Computed values

[r2SCAN meta-GGA] GeWO5 (#6), in the SnWO5 lattice: computed direct gap Eg,dir = 0.668 eV
[r2SCAN meta-GGA] zincblende BP (#216): orientationally averaged effective hole mass (harmonic average) = 0.265 m₀
[GGA-PBE] Ta (#229): atomic volume = 18 Å3/atom [expt.: volume = 18.01 Å³/atom (diffraction)]
[GGA-PBEsol] C5Si3 (P3m1): ΔEf = 0.5 eV/atom
[MACE-MPA-0 (machine-learned potential)] Pb4MgSnTe6 (lead magnesium tin telluride) (#164): incompressibility = 39 GPa
[MACE-MPA-0 (machine-learned potential)] Y3LuSi6N8O6 (#8): ΔEf = -2.2 eV/atom
[optB88-vdW] W2MoNbS8 (tungsten molybdenum niobium sulfide) (#156): computed band-gap energy = 0.0 eV
[GGA-PBEsol] TaTe4 (P4/mcc) (remark: doubtful: differences from other cells or methods may come from unequal k-meshes, smearings or other settings): isotropic shear modulus μ (Hill approximation) = 20.89 GPa, E_VRH = 53.16 GPa, elastic modulus C11 = 85.76 GPa, elastic modulus C12 = 20.41 GPa, elastic modulus C13 = 12.26 GPa, elastic modulus C33 = 88.67 GPa